Simulation summary

Q: What does DFT-r2SCAN give for Ti$_{15}$FeC$_{16}$ in No. 229?
A: The bulk modulus B$_0$ is 258 GPa.

Q: What does DFT-r2SCAN give for MoSiC$_2$ in No. 160?
A: The bulk modulus B$_0$ is 273 GPa.

Q: What does DFT-r2SCAN give for Ti$_2$VGa in No. 123?
A: The bulk modulus B$_0$ is 117 GPa.

Q: What does r²SCAN+U give for Ni$_2$Mo$_3$O$_8$ in No. 186?
A: The bulk modulus B$_0$ is 193 GPa.

Task: estimate the DFT-r2SCAN result for LuRu2Sb in Fm-3m.
Answer: bulk modulus B$_0$ 185 GPa

Q: What does r²SCAN+U give for FeRhO3 in P63/mmc?
A: The bulk modulus B$_0$ is 214 GPa.

Q: What does DFT-r2SCAN give for Li4CoFeS4 in Pm?
A: The bulk modulus B$_0$ is 30 GPa.

Task: estimate the r²SCAN+U result for Mg3Ni2Fe3GaO11 in R3m.
Answer: bulk modulus B$_0$ 102 GPa

Q: What does DFT-PBEsol give for Pd$_3$TiS$_4$ in No. 223?
A: The bulk modulus B$_0$ is 128 GPa.

Q: What does DFT-r2SCAN give for CrH2 in I4/mmm?
A: The bulk modulus B$_0$ is 99 GPa.

Q: What does DFT-r2SCAN give for K$_2$Cu$_4$NiCoS$_5$ in No. 119?
A: The bulk modulus B$_0$ is 51 GPa.

Experimentally, CaCuO2 (P4/mmm) has a bulk modulus of 96 GPa.
Task: estimate the r²SCAN+U result for CaCuO$_2$ in No. 141.
Answer: bulk modulus B$_0$ 138 GPa

Task: estimate the DFT-r2SCAN result for Mn$_5$Rh$_4$Pt in No. 166.
Answer: bulk modulus B$_0$ 176 GPa

Q: What does DFT-r2SCAN give for Be$_2$Sc$_3$O$_2$N$_3$ in No. 36?
A: The bulk modulus B$_0$ is 201 GPa.

Task: estimate the r²SCAN+U result for Cu5MnSc6O13 in P-6m2.
Answer: bulk modulus B$_0$ 156 GPa

Task: estimate the DFT-r2SCAN result for ThFeAsN in No. 129.
Answer: bulk modulus B$_0$ 90 GPa